Computed values

[DFT-r2SCAN] antiperovskite Ca3NSb, (111) in-plane biaxial strain of -3%, no out-of-plane cell relaxation: conduction-band effective mass = 0.18 mₑ
[GW (G0W0@PBE)] 3C-SiC, at 8 GPa: computed electronic band gap = 2.21 eV; vs observed: SiC (3C, F-43m) at ambient pressure: band gap = 2.2 eV (298 K)
[DFT-PBEsol] CsInSe2 (I4/mcm), on the lattice of TlInSe2: average nearest-neighbor distance ⟨dNN⟩ = 2.793 Å, ⟨d⟩ from the Cs site to its 10 NNs = 3.411 Å
[PET-OMAD-S (machine-learned potential)] zinc blende ZnS (F-43m), at 2.5 GPa: aggregate compressional wave velocity VP = 5.488 km s⁻¹, polycrystalline shear wave velocity = 2.753 km s⁻¹, θD^el = 346.8 K; vs observed: ZnS (F-43m) at ambient pressure: transverse speed of sound = 2.776 km/s (295 K, Voigt-Reuss-Hill average of measured elastic constants); ZnS (β (cubic), F-43m) at ambient pressure: Debye temperature = 340 K (single crystal); ZnS (β, F-43m) at ambient pressure: longitudinal speed of sound = 5.51 km/s
[PET-MAD-S 1.6+D3(BJ) (machine-learned potential)] GePbC2 (P-4m2): ΔHf = 1.01 eV atom⁻¹
[PET-OMAD-S (machine-learned potential)] CoAl (R-3m): bulk modulus B0 = 180 GPa; vs observed: CoAl (Pm-3m): bulk modulus = 162 GPa
[HSE06@PBE] Ca3PCl3 perovskite, biaxially strained by +3% in the (001) plane: computed electronic band gap = 2.94 eV
[PBE+D3(BJ)] wurtzite ZnO (P63mc), +1.2% biaxial strain in the (0001) plane: hole conductivity effective mass (directional harmonic mean) = 0.492 mₑ, total energy per atom referenced to zero strain = 1.928 meV atom⁻¹, average in-plane stress (σxx + σyy)/2 (tensile > 0) = 1.992 GPa; vs observed: unstrained ZnO (wurtzite, P63mc): hole mass = 0.59 m_e